Calculated properties

| crystal | space group | system | theory | E_vac − EF [eV] | experiment |
|---|---|---|---|---|---|
| Fe2PtCo(110) slab | Pmmm, no. 47 | 8.5 Å thick film | GGA-PBE | 4.7 | - |
| L11 CoPt | R-3m | (11-20) surface, 8.0 Å film | LDA | 5.0 | - |
| CoCu(11-20) slab | P-6m2, no. 187 | 9.9 Å thick film | GGA-PBEsol | 4.5 | - |
| B2 NiAl | Pm-3m | (110) surface, 8.1 Å film | GGA-PBE | 4.5 | work function = 4.8 eV (single crystal, (110) face) |